Calculated properties

According to LDA, zinc-blende CdTe (F-43m) (at 1 GPa) has a theoretical bandgap of 0.78 eV. Experimentally, CdTe (F-43m) at ambient pressure has a band gap of 1.45 eV (bulk).

At the HSE03 level, cubic CaTiO3 (Pm-3m) shows a theoretical bandgap of 3.10 eV. When CaTiO3 (orthorhombic, Pnma) is measured, the band gap is 3.6 eV.

According to BLYP, FeRhGe (P6̄2m, no. 189) has a theoretical bandgap of 0.00 eV.

According to HSE06@PBE, Sr₂OBr₂ (Cmmm, no. 65) has a theoretical bandgap of 4.71 eV.

At the HSE06@PBE level, matlockite-type BaFBr (P4/nmm) shows a theoretical bandgap of 6.04 eV. As measured, BaFBr (P4/nmm) has an optical gap of 7.6 eV (excitation spectrum threshold).

According to PBE0@PBE, alpha-tungsten trioxide (P4/ncc, no. 130) has a theoretical bandgap of 3.01 eV. Measurements on WO3 (P21/c) find a band gap of 2.7 eV (n-type).

According to WC, a sheet of AlGaCdS4 has a theoretical bandgap of 0.00 eV.

At the PBE0 level, Sr4SeS3 (Pm-3m) shows a theoretical bandgap of 3.98 eV.

At the WC level, Sc₄InYN₆ (Cm, no. 8) shows a theoretical bandgap of 0.47 eV.

At the WC level, HfTiSi₂O₈ (I4̄m2, no. 119) (same cell size and shape as HfZrSi₂O₈) shows a theoretical bandgap of 2.30 eV.

At the AM05 level, L10 MnGa (at p = 3 GPa) shows a theoretical bandgap of 0.00 eV.

According to PBE, CsTlBrF₂ (Imm2, no. 44) (+1% strain applied along the [001] axis) has a theoretical bandgap of 2.35 eV.

At the LDA level, MgHgSe2 (P-4m2) shows a theoretical bandgap of 0.55 eV.

At the HSE06@PBE level, Al₄TeSeS₂ (P3m1, no. 156) (at p = 3 GPa) shows a theoretical bandgap of 0.90 eV.

At the PW91 level, CdAs2O6 (P-31m) shows a theoretical bandgap of 2.20 eV.

At the B3PW91 level, 1T-SnSSe shows a theoretical bandgap of 1.82 eV. In the lab, SnSSe (alloy, P-3m1) shows a band gap of 1.59 eV (nanostructure, diffuse reflectance).

According to GW (G0W0@PBE), hafnium oxide (HfO₂) (P3̄m1, no. 164) has a theoretical bandgap of 6.32 eV. Experimentally, HfO2 (phase not stated) has a band gap of 5.8 eV (approximate).

At the LDA (VWN) level, LaTaP₂Cl₂ (R3̄m, no. 166) shows a theoretical bandgap of 0.00 eV.

At the r2SCAN level, Ru5Cu2Al7 (P4/mmm) (+0.8% biaxial strain in the (001) plane) shows a theoretical bandgap of 0.00 eV.

At the PBE0 level, zinc-blende boron phosphide (F4̄3m, no. 216) shows a theoretical bandgap of 2.81 eV. In the lab, it shows a band gap of 2.0 eV (300 K).

According to HSE06, Sc₂InAlO₆ (R3, no. 146) has a theoretical bandgap of 5.60 eV.

At the LDA (VWN) level, FeCoNi (P3m1) shows a theoretical bandgap of 0.00 eV.

At the PBE level, Al₆N₃AsP₂ (P31m, no. 157) shows a theoretical bandgap of 0.00 eV.

According to GW (G0W0@PBE), HfZrO₃Te (Pmm2, no. 25) has a theoretical bandgap of 1.46 eV.

According to PBE0, In₂AlSb₃ (I4̄m2, no. 119) has a theoretical bandgap of 1.44 eV.

According to PBEsol, K₂TaNbO₆ (Fm3̄m, no. 225) has a theoretical bandgap of 1.77 eV. In the lab, KTa0.5Nb0.5O3 (alloy) shows a band gap of 3.6 eV.

According to PBE+D3(BJ), SrMg₂P₂ (P3̄m1, no. 164) has a theoretical bandgap of 1.45 eV.

According to AM05, NaScBi₂Sb₂ (Pm, no. 6) has a theoretical bandgap of 0.00 eV.

According to HSE06@PBE, wurtzite SiGe has a theoretical bandgap of 0.97 eV. In experiments on Si0.5Ge0.5 (alloy, amorphous), the optical gap is 1.43 eV (film, hydrogenated a-Si,Ge:H, about 50 at.% Ge, magnetron sputtered, Tauc plot).

According to HSE06@PBE, alpha-silicon nitride (+1.5% isotropic strain within the (0001) plane) has a theoretical bandgap of 5.80 eV. When unstrained Si3N4 (P31c) is measured, the optical gap is 5.6 eV (powder, diffuse reflectance edge).

According to HSE06, InScN₂ (P3m1, no. 156) has a theoretical bandgap of 2.36 eV.

According to HSE06@PBE, BiAlO₃ (I4/mcm, no. 140) (same cell size and shape as YAlO₃) has a theoretical bandgap of 2.82 eV.